Calculated properties

Formula, Space group, Case, Method, Remark, Result, observed
Pt₄Ag₃Sn, I4/mmm, -, MACE-MPA-0 (machine-learned potential), -, elastic constant C44 55.64 GPa; Poisson's ratio (Hill average) 0.358; longitudinal speed of sound in a polycrystal 3.641 km/s; transverse speed of sound in a polycrystal 1.713 km/s; elastic Debye temperature 223.7 K, -
Li₅NBr₂, Immm, -, PBEsol, -, formation energy -1.07 eV per atom, -
Y4Pt3Ga, Pmm2, -, r²SCAN, -, volume 22.5 Å³ per atom, -
Gd₃Pt₂AuIn₃, P-62m, lattice fixed to that of La₃Pt₂AuIn₃, r²SCAN, -, density of states within about 0.2 eV of the Fermi level 0.593 states/eV per atom; spin polarisation near the Fermi level -10.32 %; largest spin moment on one atom 7.200 μB, -
Pb₄Hf₃O₁₀, I4/mmm, lattice fixed to that of Ba₄Hf₃O₁₀, PBEsol, -, electron effective mass 0.39 electron masses, -
Pt3Ti2CuAl6, Cmmm, -, PET-OMat-S (machine-learned potential), -, lowest optical phonon at the zone centre (negative if imaginary) 47.94 cm⁻¹, -
SbGa₃Se₄Te₂, Cm, "uniaxial strain ∥ [100]: +1.6%, transverse dimensions constant", PBEsol, -, electron effective mass 0.47 electron masses, -
RuIrNi₃Al₅, P4mm, -, PET-OMat-S (machine-learned potential), -, formation energy -0.73 eV per atom, -
HfAg4Zn, F-43m, -, r²SCAN, -, volume 18.1 Å³ per atom, -
C₁₈H₁₀Cl₂O₂S₂, P-1, P = 8 GPa, rVV10, -, volume 8.8 Å³ per atom, "C18H10Cl2O2S2 (P-1) at ambient pressure: volume 11.20 Å³/atom (130 K, diffraction)"
MnIr4Ge6, I-42m, -, PBEsol, not the ground state, transverse speed of sound in a polycrystal 2.510 km/s; elastic Debye temperature 325.1 K, -
Ca₄Ti₃O₁₀, I4/mmm, -, HSE06, -, formation energy -3.25 eV per atom, "Ca4Ti3O10 (orthorhombic, Pbca): formation enthalpy -5671.8 kJ/mol, or -3.4579 eV/atom (298 K)"
Ba₂Cu₂Cd₂S₅, C2/m, -, PBEsol, -, hole mass (harmonic mean over directions) 0.617 m_e; shear modulus (Hill average) 23.92 GPa; Young's modulus (Hill average) 61.51 GPa; Poisson's ratio (Hill average) 0.285; longitudinal speed of sound in a polycrystal 3.850 km/s, -
Hf₂VSi₂Ge, Cmmm, -, LDA, -, density of states within about 0.2 eV of the Fermi level 0.744 states/eV per atom, -
Sb₂S₂Se, R-3m, -, PET-OMat-S+D3(BJ) (machine-learned potential), -, bulk modulus 40 GPa, -
AuCl3, P21/c, +1.5% shear strain between [001] and [010], rev-vdW-DF2, -, onset of strong absorption (10 per μm) 1.537 eV; reflectance at 589 nm 28.37 %; refractive index at 589 nm 2.243; extinction coefficient at 589 nm 1.417; refractive index at 193 nm 2.006; extinction coefficient at 193 nm 0.272, -